First-principles data

Calculations on Sr2ZrSnO6 (space group No. 225) with AM05 (remark: doubtful: it includes the strain energy of another functional's geometry) yield an energy difference ΔE with respect to the P4/mbm phase of 22.52 meV per atom. With PET-MAD-S 1.6 (machine-learned potential), we obtain for GeSi2 (space group No. 164) a volume of 21.0 Å³/atom. Calculations on Sn2FeWO6 (space group No. 12) with PBE+U yield a formation energy of -1.77 eV per atom. Calculations on DyPt2Si2 (space group No. 129) (using the LaPt2Si2 cell parameters) with DFT (PBEsol) yield a DOS within ~0.2 eV of EF of 1.617 states/eV per atom, a DOS spin polarization near EF of -74.74 % and a maximum spin magnetic moment on a single atom of 4.674 μ_B. With DFT (PBE), we obtain for Hf2ZrNbO8 (space group Amm2) (remark: doubtful) a DOS within ~0.4 eV of EF of 0.306 states/eV per atom. Calculations on C15 TaV2 (using the HfV2 cell parameters) with SCAN yield a DOS within ~0.2 eV of EF of 1.416 states/eV per atom. With SevenNet-0 (machine-learned potential), we obtain for ordered Ta0.5Nb0.5O2 (space group No. 47) (-2.4% [010] uniaxial strain) a strain energy per atom of 8.077 meV per atom and a uniaxial stress (tension positive) of -8.482 GPa. With revPBE+D3(BJ), we obtain for CuAu-ordered Ga0.5Al0.5N (space group No. 115) (-2% [001] uniaxial strain) a volume of 10.7 Å³/atom. Calculations on β-bismuth monoiodide (ε_biax = +4.5% in the (001) plane, all other strains zero) with revPBE+D3 yield an orientationally averaged effective hole mass (harmonic average) of 0.746 m₀, a strain energy per atom of 26.89 meV per atom and an avg. in-plane stress (+ = tension) of 1.977 GPa. With rVV10, we obtain for SnPtSe4 (space group No. 164) (ε_biax = -1.5% in the (0001) plane, all other strains zero) a DOS within ~0.2 eV of EF of 0.173 states/eV per atom, a strain energy per atom of 5.738 meV per atom and an avg. in-plane stress (+ = tension) of -2.629 GPa. Calculations on silver chromite (space group No. 12) with DFT (PBEsol) yield a volume of 11.5 Å³/atom. In the lab, AgCrO2 (R-3m) shows a volume of 11.90 Å³/atom (diffraction). Calculations on VCoSi (space group No. 216) (+3% equibiaxial strain in (001)) with HSEsol yield a theoretical minimum direct band gap of 1.584 eV. With DFT (PBE), we obtain for delafossite LaCuO2 (-1.5% equibiaxial strain in (0001)) a relative change in the (0001) interplanar spacing of 1.125 %. With DFT (PBE), we obtain for AuSn2 (space group Pbca) an a-axis length of 7.050 Å, a lattice constant b of 7.161 Å, a c of 12.13 Å, a mass per unit volume of 9.426 g/cm³, an avg. NN distance rNN of 2.792 Å and a shortest Au–neighbor distance in the first coordination shell of 2.790 Å. In experiments on it, a = 6.909, b = 7.037, c = 11.789 Å (diffraction, on the paper's own axes) and the density is 10.07 g/cm³ (ε, orthorhombic). With DFT (PBE), we obtain for an ultrathin sheet of LaLuGeI2 an orientationally averaged effective hole mass (harmonic average) of 0.459 m₀. With PET-MAD-S 1.6 (machine-learned potential), we obtain for Zr3GeO8 (space group No. 47) a B0 of 214 GPa.